First-principles data

Crystal, Symmetry, Case, Theory, Remark, Result, measured
CrB-type CaSi, Cmcm, -, PBEsol, -, average DOS within approximately ±0.2 eV of the Fermi level 0.477 states/eV per atom; average Fermi velocity 3.696 10⁵ m/s; directionally averaged bare plasma frequency 3.030 eV; mean ρ_0 × λ over crystal directions 24.04 10⁻¹⁶ Ω m², -
K2Mg2AsSb, P4mm, -, optPBE-vdW, -, enthalpy of formation -0.7 eV atom⁻¹, -
InSb-I, -, +2% (001) biaxial strain, WC, -, strain energy 4.011 meV/atom; mean in-plane stress σ_∥ (positive = tensile) 1.089 GPa, -
orthorhombic ordered Cd₀.₅Hg₀.₂₅Zn₀.₂₅Te, Amm2, -, HSE06, -, calculated direct band gap 1.097 eV; orientationally averaged effective hole mass (harmonic average) 0.198 m_0, -
tetragonal Ga1 O4 V1, I4̄, -, PBEsol, -, B_0 9 GPa, -
hexagonal Cu1 P1 Y1, P6̄2m, -, PET-OMat-S (machine-learned potential), -, enthalpy of formation -0.9 eV atom⁻¹, -
tetragonal Ga1 Ir1 La1 N1, P4/nmm, -, r2SCAN, -, volume per atom 17 Å³/atom, -
KPd2P2, I4/mmm, -, PBEsol, -, elastic tensor component C33 36.38 GPa; elastic tensor component C44 15.54 GPa; directionally averaged bare plasma frequency 5.017 eV; in-plane Drude plasma frequency 6.069 eV; c-axis unscreened plasma energy 1.353 eV; mean ρ_0 × λ over crystal directions 13.01 10⁻¹⁶ Ω m², -
trigonal Bi2 K2 Sn1 Zn1, P3m1, -, PBEsol, -, density 5.028 g/cm3; average nearest-neighbor distance 3.073 Å; unit-cell parameter a 4.588 Å; c lattice constant 12.32 Å; average Zn-site bond length (3 nearest neighbors) 2.658 Å, -
tetragonal Co1 Ge1 Ta1, P4/nmm, "ε_[001] = +1.5%, uniaxial", SevenNet-l3i5 (machine-learned potential), -, volume per atom 14 Å³/atom, -
monoclinic Ag2 Al1 Co3, C2/m, -, EAM (force field), -, volume per atom 14 Å³/atom, -
monoclinic P2 S1 Se2, C2/m, lattice fixed to that of As₂SSe₂, r²SCAN+D3(BJ), -, lowest zone-centre optic mode frequency (negative when imaginary) -132.7 cm-1, -
tetragonal Fe2 N1 Ni1 Zn1, P4/mmm, -, N12, -, lowest zone-centre optic mode frequency (negative when imaginary) 147.3 cm-1, -
Cd2Zn3SSe4, Cm, -, PBEsol, -, volume per atom 24 Å³/atom, -
hexagonal Nb1 S1, P6̄m2, -, PBEsol, -, elastic tensor component C13 139.1 GPa; elastic tensor component C33 396.6 GPa; elastic tensor component C44 129.1 GPa; Poisson's ratio (Hill) 0.270; polycrystalline longitudinal sound velocity 7.076 km/s; aggregate shear-wave velocity V_S 3.974 km/s, -
monoclinic Hf3 N4, C2/m, "(001) biaxial strain, ε_∥ = -2.25%, ε_⊥ = 0", r2SCAN, doubtful, mean high-frequency relative permittivity 8.828; direction-averaged n(0) 2.971, -
cubic Ir1 La1 Y1 Zn1, F4̄3m, -, MACE-MPA-0 (machine-learned potential), without LO-TO splitting, highest-frequency Γ mode without LO–TO splitting 124 cm-1, -
orthorhombic Cu3 Y1 Zn2, Cmmm, -, PBEsol, -, lowest zone-centre optic mode frequency (negative when imaginary) 89.98 cm-1; λ_e-ph 0.405; mean free path of electrons at 300 K 7.174 nm, -
tetragonal Cd1 Pb6 Se7, I4/mmm, +0.5% (110) biaxial strain, GFN1-xTB (tight binding), -, volume per atom 26 Å³/atom, -
SnSeTe, C2/m, -, PBEsol, -, lowest zone-centre optic mode frequency (negative when imaginary) 42.39 cm-1, -
orthorhombic B1 Co1, Pnma, -, HSE06, without LO-TO splitting, highest-frequency Γ mode without LO–TO splitting 729 cm-1, -
orthorhombic Mg1 Zr3, Cmcm, -, PBEsol, -, unit-cell parameter a 6.493 Å; cell length b 10.80 Å; c lattice constant 5.034 Å; density 5.604 g/cm3; average nearest-neighbor distance 3.088 Å, -
monoclinic Al1 Ca2 Tl3, Cm, -, LDA, -, average DOS within approximately ±0.2 eV of the Fermi level 0.426 states/eV per atom, -
cubic In1 Li1 Nb1 Rh1, F4̄3m, -, HSE12s, -, calculated direct band gap 1.373 eV, -
trigonal Al1 Ga2 Pt2, P3̄m1, -, PBEsol, -, B_0 157 GPa, -
orthorhombic Bi2 Cd1 Sr2, Cmc2₁, -, HSE12s, -, calculated direct band gap 0.497 eV, -
rhombohedral ordered In₀.₂₅Al₀.₇₅P₀.₂₅Sb₀.₇₅, R3m, -, PET-OMAD-S+D3(BJ) (machine-learned potential), -, lowest zone-centre optic mode frequency (negative when imaginary) 37.05 cm-1, -
cubic Hg1 Pb3 Se4, P4̄3m, -, HSE06, -, volume per atom 37 Å³/atom, -
monoclinic Au1 Ge2, C2/c, -, r2SCAN, -, volume per atom 19 Å³/atom, -
Li4AgAu3Se4, C2/m, -, r2SCAN, doubtful: it relaxed to a cell whose proportions differ from the given one's by over 8%, effective mass of electrons 0.32 m_0, -
full-Heusler MnCo₂Ge, -, -, HSE06, -, net magnetic moment μ 1.4 μ_B/atom, saturation moment per atom 1.278 μB (saturation magnetisation)
tetragonal Mg1 O6 Si1 Y2, I4/m, -, MS-PBEl, -, volume per atom 10 Å³/atom, -